First-principles data

At the PBE level, NiCdZnO3 (space group Imm2) shows a formation enthalpy of -0.95 eV atom⁻¹.
According to PBE, Fe2P-type CoNiP has a formation enthalpy of -0.50 eV atom⁻¹.
At the LDA level, bismuth selenobromide (space group Pnma, No. 62) (remark: doubtful: it includes the strain energy of another functional's geometry) shows a formation enthalpy of -0.67 eV atom⁻¹.
According to WC, ferroelectric lithium tantalate (space group R3c, No. 161) has a formation enthalpy of -2.76 eV atom⁻¹. Experiment gives LiTaO3 (R3c) a formation enthalpy of -1416 kJ/mol (rhombohedral, powder, 298 K, oxide melt solution calorimetry with thermochemical cycle).
At the PET-OMAD-S (machine-learned potential) level, Y3C2I (space group P-3m1) shows a formation enthalpy of -0.74 eV atom⁻¹.
At the PBE level, GeNb3C3Sn (space group Pm, No. 6) (remark: doubtful: it includes the strain energy of another functional's geometry) shows a formation enthalpy of 0.34 eV atom⁻¹.
At the vdW-DF level, Co3TlN (space group Pm-3m, No. 221) (FM ordering) shows a formation enthalpy of 0.21 eV atom⁻¹.
According to PET-OMat-S (machine-learned potential), TaVMo2P4 (space group Pmm2, No. 25) has a formation enthalpy of -0.76 eV atom⁻¹.